DFT results

TASK predicts that hexagonal copper chromium disulfide (P6₃/mmc, No. 194) has a magnetization M of 0.8 μ_B/atom.
DFT-r2SCAN predicts that trigonal Ga₃PAsSb (P3m1, No. 156) (-1% [0001] uniaxial strain) has a cell length a of 4.077 Å, a c of 39.53 Å, a D_calc of 5.098 g/cm^3, an average nearest-neighbor distance ⟨dNN⟩ of 2.431 Å, a shortest bond length from Ga to its first coordination sphere of 2.339 Å and a maximum first-shell Ga–neighbour separation r_max of 2.636 Å.
DFT-PBEsol gives trigonal ordered Ga₀.₅Al₀.₅P (P3m1, No. 156) a mean atomic volume of 20 A^3/atom.
DFT-r2SCAN predicts that orthorhombic Ni₂In₃Bi (Fmm2, No. 42) has a mean atomic volume of 19 A^3/atom.
DFT-PBEsol predicts that MgZn4O5 (Immm) (+2% biaxial strain in the (001) plane) has a strain energy Es of 7.148 meV/atom and an average in-plane stress (tensile positive) of 6.063 GPa.
HSEsol predicts that monoclinic CaMg₅Se₆ (C2/m, No. 12) ((100) plane strained biaxially by +0.8%) has a calculated Eg of 2.9 eV.
DFT-r2SCAN gives double perovskite LiLa₂RuO₆ ((001) plane strained biaxially by +1.2%) a cell length a of 5.611 Å, a unit-cell parameter b of 5.715 Å, a c of 9.576 Å, a D_calc of 6.426 g/cm^3, an average nearest-neighbor distance ⟨dNN⟩ of 2.060 Å and a shortest bond length from La to its first coordination sphere of 2.417 Å. Experimentally, LiLa2RuO6 (P21/c) has a = 5.556, b = 5.598 Å (powder, 300 K, neutron diffraction, on the paper's own axes).
MACE-MPA-0 (machine-learned potential) predicts that tetragonal FeRhPd (P4/nmm, No. 129) has a mean atomic volume of 14 A^3/atom.
PBEsol+D3(BJ) gives monoclinic Ag₂SiTe₃ (Cc, No. 9) (remark: doubtful: it includes the strain energy of another functional's geometry) a ΔHf of 0.1 eV per atom.
PET-OMat-S (machine-learned potential) predicts that cubic CdCu₄In (F4̄3m, No. 216) has an isotropic aggregate VP of 4.112 km s⁻¹, a polycrystalline transverse sound velocity of 2.038 km s⁻¹ and a Debye temperature derived from elastic moduli of 276.4 K.
DFT-HSE06 predicts that Ag4NpO5 (I4/m) has a N(E) within ~0.2 eV of EF of 0.067 states/eV per atom.
DFT-PBEsol gives cubic CABB (Fm3̄m, No. 225) ((001) plane strained biaxially by -1.2%) a mean atomic volume of 34 A^3/atom.
SevenNet-0 (machine-learned potential) gives tetragonal ordered Sc₂Mg₀.₅Zn₀.₅Ga (P4/mmm, No. 123) a ΔHf of -0.5 eV per atom.
HSE06+D3 predicts that C13H12N2O2 (P-1) (+1.6% biaxial strain in the (001) plane) has a cell length a of 6.743 Å, a unit-cell parameter b of 9.121 Å, a c of 10.45 Å, a D_calc of 1.357 g/cm^3, an average nearest-neighbor distance ⟨dNN⟩ of 1.149 Å and a shortest bond length from C to its first coordination sphere of 1.080 Å. In experiments on C13H12N2O2 (P-1), a = 6.737, b = 9.515, c = 10.495 Å (single crystal, 298 K, single-crystal X-ray diffraction, on the paper's own axes).
OFR2 predicts that orthorhombic HfAl₂Ta₆C₆ (Immm, No. 71) (remark: doubtful: it includes the strain energy of another functional's geometry) has a ΔHf of -0.4 eV per atom.
PET-OMat-S (machine-learned potential) predicts that tetragonal PtFe₆Ni₇ (P4/mmm, No. 123) has a ΔHf of -0.1 eV per atom.